Calculated properties

* cubic HfWMn$_4$ (#216), under uniaxial strain of +1.5% in the [111] direction: PBEsol+DMFT calculated VBM–CBM gap 0.00 eV
* cubic Mg$_4$Hf$_4$Cu$_3$AgAu$_4$ (#215): WC+SOC calculated VBM–CBM gap 0.00 eV
* triclinic C$_{30}$H$_{32}$N$_2$O$_2$ (#2), at p = 2 GPa: TASK calculated VBM–CBM gap 0.87 eV
* monoclinic WPd$_2$Se$_6$ (#12): HSEsol calculated VBM–CBM gap 0.00 eV
* hexagonal MoSi$_2$, +1.6% equibiaxial strain in (10-10), other strain components zero: M06-SX calculated VBM–CBM gap 0.77 eV
* monoclinic BiAs$_3$Se$_6$ (#11), biaxially strained by +0.75% in the (001) plane: B3LYP calculated VBM–CBM gap 1.50 eV
* tetragonal AgCuInGaSe$_4$ (#82), biaxially strained by +2% in the (100) plane: PBEsol+D3(BJ) calculated VBM–CBM gap 0.00 eV
* rhombohedral AgLuTe$_2$ (#166): rSCAN calculated VBM–CBM gap 1.06 eV
* monoclinic Cs$_2$PbBr$_4$ (#12): r2SCAN+rVV10 calculated VBM–CBM gap 3.22 eV
* hexagonal MnCN$_2$ (#194): DFT-HSE06 (remark: not the ground state) calculated VBM–CBM gap 2.58 eV; vs lab value: MnCN2 (R-3m): band gap = 3.4 eV (powder, 295 K, N K-edge X-ray emission and absorption)
* A7 P (#166), biaxially strained by -3% in the (0001) plane: r2SCAN+rVV10 calculated VBM–CBM gap 0.00 eV; vs lab value: unstrained P (black phosphorus (orthorhombic), Cmce): band gap = 0.33 eV (4.4 K, scanning tunneling spectroscopy)
* hexagonal La$_2$S$_2$HF (#187), lattice parameters set to La$_2$Se$_2$HF values: DFT-r2SCAN calculated VBM–CBM gap 2.53 eV